Calculated properties

Li2TaNbO6 (Amm2), -0.75% biaxial strain in the (100) plane by HSE06@PBE => calculated smallest direct gap 5.440 eV
hexagonal scandium nitride (ScN) (P6₃mc), same cell size and shape as InN by B3LYP => calculated smallest direct gap 4.486 eV; vs experimental value: unstrained ScN (rock-salt, Fm-3m): smallest direct gap 2.1 eV
GeSi3 (P-4m2), +2% biaxial strain in the (100) plane, other dimensions held by GFN1-xTB (tight binding) (remark: doubtful: the gap is so narrow that the bands may be crossed or inverted) => calculated smallest direct gap 0.415 eV
tetragonal MgS₂Sr (P4/mmm) by HSE06 => calculated smallest direct gap 2.522 eV
wurtzite zinc oxide by PBEsol => calculated smallest direct gap 0.681 eV; vs experimental value: band gap 3.2 eV (bulk)
trigonal BLiSe₂ (P3m1), +3% biaxial (0001) strain at constant perpendicular cell length by r²SCAN0 => calculated smallest direct gap 1.425 eV
cubic O₆Se₂Sn (Pa3̄), -0.75% axial strain in the [001] direction by HSE06@PBE => calculated smallest direct gap 4.733 eV
GeInSbTe4, sheet, on the lattice of GeBiSbTe4 by PBEsol (remark: doubtful: the gap is so narrow that the bands may be crossed or inverted) => calculated smallest direct gap 0.698 eV
YScTa2O8 (P2) by PBE => calculated smallest direct gap 4.283 eV
InGaPAs (Pmm2), +1.2% uniaxial strain along [010] by PBE0 => calculated smallest direct gap 1.470 eV
rhombohedral La₃O₆Y (R3̄), -3% biaxial (0001) strain at constant perpendicular cell length by PBE => calculated smallest direct gap 3.974 eV
orthorhombic zirconium titanate (ZrTiO₄) (Cmmm), +0.75% axial strain in the [001] direction by HSE06 => calculated smallest direct gap 3.768 eV; vs experimental value: unstrained ZrTiO4 (alloy, Pbcn): band gap 3.65 eV (diffuse reflectance at room temperature)
tetragonal As₂KMg₂Na (P4mm) by GW (G0W0@LDA) => calculated smallest direct gap 1.530 eV
cubic CdI₈Na₆ (Fm3̄m) by PBE+D3 => calculated smallest direct gap 2.528 eV
rock-salt lithium bromide by PBE0@PBE => calculated smallest direct gap 7.064 eV; vs experimental value: band gap 7.6 eV (NaCl structure)
C₂SbV, sheet, -1.2% equibiaxial in-plane strain by WC => calculated smallest direct gap 1.482 eV